Computed values

Compound & Symmetry & Case & experiment & Functional & Remark & Result \\
\hline
orthorhombic Ga$_3$InP$_4$ & Amm2, no. 38 & - & - & GFN1-xTB (tight binding) & without LO-TO splitting & highest optical phonon frequency at Γ 337 cm^-1 \\
ScYO3 & R32 & - & - & DFT (PBEsol) & - & volume 13 Å³/atom \\
TaS$_2$ (tantalum(IV) sulfide) & - & sheet, at the lattice parameters of TaSe$_2$ & - & DFT (PBE) & - & lowest ω$_{opt}$(Γ) (< 0 if imaginary) 179.4 cm^-1 \\
trigonal CdHgS$_2$ & P3m1, no. 156 & (10-10) in-plane biaxial strain of +2.4%, no out-of-plane cell relaxation & - & DFT-LDA & - & strain energy 12.23 meV/atom; direction-averaged in-plane stress σ$_{ip}$ (positive for tension) 3.155 GPa \\
hexagonal PbS$_2$Ta & P6$_3$/mmc, no. 194 & - & - & r2SCAN meta-GGA & - & elastic stiffness c44 7.65 GPa; ν (Hill average) 0.334 \\
Mg3PbO4 & I4mm & - & - & DFT-LDA & - & m$_e$* 0.28 m0 \\
orthorhombic Hg$_3$InO$_2$ & Pmma, no. 51 & - & - & DFT (PBE) & - & near-Fermi-level density of states (DOS, window half-width ≈ 0.4 eV) 0.282 states/eV per atom \\
orthorhombic As$_6$B$_5$In & Amm2, no. 38 & under 6 GPa & - & GFN1-xTB (tight binding) & doubtful: it relaxed to a cell whose proportions differ from the given one's by over 8% & near-Fermi-level density of states (DOS, window half-width ≈ 0.4 eV) 0.213 states/eV per atom \\
cubic Fe$_5$Ni$_3$ & Im-3m, no. 229 & - & Fe0.625Ni0.375 (alloy): saturation moment per atom = 1.914 μB (2 K, mean moment, mainly fcc) & DFT (PBE) & - & net magnetic moment μ 1.9 μB/atom \\
TiC & R3m & - & TiC (Fm-3m): formation enthalpy = -183.4 kJ/mol (298 K) & DFT (PBEsol) & - & ΔE$_f$ 0.0 eV per atom \\
rhombohedral C$_2$HfW & R-3m, no. 166 & - & - & DFT (PBE) & - & ρ 14.14 g/cm3; avg. NN distance r$_{NN}$ 2.229 angstrom; lattice parameter a 3.175 angstrom; c-axis length 15.60 angstrom; average distance from the W site to its 6 nearest neighbors 2.210 angstrom \\
InGaSe2 & - & sheet, +1% biaxial strain in its plane & - & DFT (PBEsol) & - & strain energy 1.308 meV/atom; average in-plane stress (tensile positive) 0.773 N/m \\
cubic barium calcium tungstate & - & (001) in-plane biaxial strain of +1.6%, no out-of-plane cell relaxation & unstrained Ba2CaWO6 (I4/m): optical gap = 3.6 eV (at room temperature, from the onset of optical absorption) & HSE06@PBE & - & calculated bandgap energy 4.5 eV \\
cubic FePd & Pm-3m, no. 221 & - & - & r2SCAN meta-GGA & not the ground state & volume 14 Å³/atom \\
trigonal BGaP$_2$ & P3m1, no. 156 & - & - & MACE-MPA-0 (machine-learned potential) & - & volume 16 Å³/atom \\
trigonal N$_2$PbTi & P3m1, no. 156 & - & - & PBE+D3(BJ) & - & m$_e$* 0.47 m0 \\
Pb2ZrSnO6 & P4mm & - & - & MACE-MPA-0 (machine-learned potential) & without LO-TO splitting & highest optical phonon frequency at Γ 683 cm^-1 \\
hexagonal Br$_3$Co$_2$I & P-6m2, no. 187 & - & - & DFT (PBE) & - & net magnetic moment μ 0.5 μB/atom \\
trigonal C$_2$PbSi & P3m1, no. 156 & - & - & PET-OMat-S (machine-learned potential) & - & volume 14 Å³/atom \\
MoS$_2$Se$_2$W & - & sheet, biaxial strain ε$_∥$ = +3.2% & - & DFT (PBE) & - & avg. NN distance r$_{NN}$ 2.476 angstrom; thickness between the outermost atoms 3.374 angstrom; minimum first-shell distance around Se 2.558 angstrom; maximum distance from Se to its first-shell neighbors 2.592 angstrom \\
tetragonal CdO$_2$Zn & P4/mmm, no. 123 & - & - & vdW-DF-C09 & - & volume 12 Å³/atom \\
trigonal Ga$_3$In$_5$Te$_8$ & P3m1, no. 156 & - & - & r2SCAN+D3(BJ) & - & direction-averaged hole mass m$_h$ (harmonic mean) 0.184 m0 \\
AlB3P4 & P-43m & +4.5% uniaxial strain along [111] & - & MS2 & - & calculated E$_g$^dir 1.037 eV \\
Nb2InC MAX phase & P63/mmc & +0.75% biaxial strain in the (11-20) plane & - & optB86b-vdW & - & near-Fermi-level density of states (DOS, window half-width ≈ 0.2 eV) 0.465 states/eV per atom \\